Computed values

At the PET-OMat-S (machine-learned potential) level, rhombohedral In3TiO6 (R3, no. 146) shows a B0 of 134 GPa.

At the r²SCAN level, Sb (Pm-3m) (at 1 GPa) shows a B0 of 69 GPa. Measurements on Sb (R-3m) at ambient pressure find a bulk modulus of 38.3 GPa (298 K).

According to MACE-MPA-0 (machine-learned potential), trigonal Mn6Fe3GeSi2 (P-3m1, no. 164) has a B0 of 123 GPa.

According to SevenNet-0 (machine-learned potential), BaNi4PbSi2 (P-6m2) has a B0 of 68 GPa.

According to GGA-PBEsol, cubic Sc4ZnCdO8 (F-43m, no. 216) has a B0 of 157 GPa.

According to PET-MAD-S 1.6 (machine-learned potential), zinc-blende MgSe (F-43m) has a B0 of 47 GPa. In experiments on MgSe (Fm-3m), the bulk modulus is 62.8 GPa (powder, energy-dispersive X-ray diffraction under pressure).

At the PET-OMat-S (machine-learned potential) level, cubic ZrPbO3 shows a B0 of 155 GPa. Experimentally, ZrPbO3 (orthorhombic (I), Pbam) has a bulk modulus of 154 GPa (K0' fixed at 4, Birch-Murnaghan fit, X-ray diffraction).

At the MACE-MPA-0 (machine-learned potential) level, rhombohedral MnCr3NbTa (R3m, no. 160) shows a B0 of 217 GPa.

According to MACE-MPA-0+D3(BJ) (machine-learned potential), trigonal ordered Al0.5Ga0.5N (P3m1, no. 156) has a B0 of 178 GPa.

At the GGA-PBEsol level, cubic Ni3Mg3As4 (P-43m, no. 215) shows a B0 of 89 GPa.

According to r2SCAN+rVV10, CsCl-type AlIr has a B0 of 258 GPa.

At the SevenNet-l3i5 (machine-learned potential) level, trigonal GaInSc2O6 (P-3m1, no. 164) shows a B0 of 153 GPa.

At the rigid-ion Morse (force field) level, rhombohedral Sc2O3 (R-3, no. 148) shows a B0 of 165 GPa. When Sc2O3 (Ia-3) is measured, the bulk modulus is 189 GPa (powder, equation of state).

At the PET-OMat-S (machine-learned potential) level, hexagonal WZrC2 (P-6m2, no. 187) shows a B0 of 267 GPa.

According to MACE-MPA-0 (machine-learned potential), rhombohedral AlSc2Y2N5 (R3m, no. 160) has a B0 of 185 GPa.

At the SevenNet-l3i5 (machine-learned potential) level, tetragonal SnTaCa2O6 (P4/mmm, no. 123) shows a B0 of 135 GPa.